Simulation summary

Pd2Al in Pnma; rev-vdW-DF2; volume: 14.5 Å³ per atom
K2TiOF4 in P4mm; HSE06; volume: 17.4 Å³ per atom
LiAs in P212121; r²SCAN; volume: 18.6 Å³ per atom [measured: LiAs (P21/c): volume = 18.01 Å³/atom (diffraction)]
Tl4SnSe3 in I4/mcm; r²SCAN+rVV10; volume: 27.8 Å³ per atom
ScMgB in P-3m1; r²SCAN; volume: 16.7 Å³ per atom
RbBF4 in R3m; r²SCAN; volume: 15.7 Å³ per atom [measured: RbBF4 (Pnma): volume = 15.61 Å³/atom (diffraction)]
Rb2ZrS3 in Cmcm; r²SCAN+rVV10; volume: 30.4 Å³ per atom
Nb3ReCo2 in Fmm2; r²SCAN; volume: 14.8 Å³ per atom
TmTl7 in Fm-3m; r²SCAN; volume: 27.8 Å³ per atom
Sr3Zn3Sb4 in I-43d; r²SCAN; volume: 26.8 Å³ per atom
Ti3ZnB4 in Pmmm; r²SCAN; volume: 10.1 Å³ per atom
BaHfAs2O6 in P-3m1; PBEsol; volume: 18.7 Å³ per atom
Bi2S2IBr in P2/c; HSE06+D3; volume: 31.3 Å³ per atom
RbSnIO6 in P312; r²SCAN; volume: 17.1 Å³ per atom
Sc2RhH3 in Immm; PBEsol; volume: 10.3 Å³ per atom
K2ZnPb in Cmcm; r²SCAN+rVV10; volume: 35.4 Å³ per atom